Computed values

- InGa3N4 (space group Pmn2_1, orthorhombic), Sn_Ga (site 3 of 3), 16.7% Sn doping: SCAN calculated largest gap near EF 0.639 eV, calculated energy gap between occupied and unoccupied states 0.000 eV; vs experimental value: In0.25Ga0.75N (alloy, wurtzite, P63mc): band gap 2.71 eV (film, spectroscopic ellipsometry)
- SnGeSSe (space group Pm, monoclinic), neutral V_S (next to 3 Sn), supercell of 32 atoms: HSE06@PBE calculated largest gap near EF 0.594 eV, calculated energy gap between occupied and unoccupied states 0.594 eV
- GaAl5N6 (space group R3, rhombohedral): PBEsol+D3 calculated largest gap near EF 3.764 eV, calculated energy gap between occupied and unoccupied states 3.764 eV
- Mg2TiGeO6 (space group R3): HSEsol calculated largest gap near EF 4.985 eV, calculated energy gap between occupied and unoccupied states 4.985 eV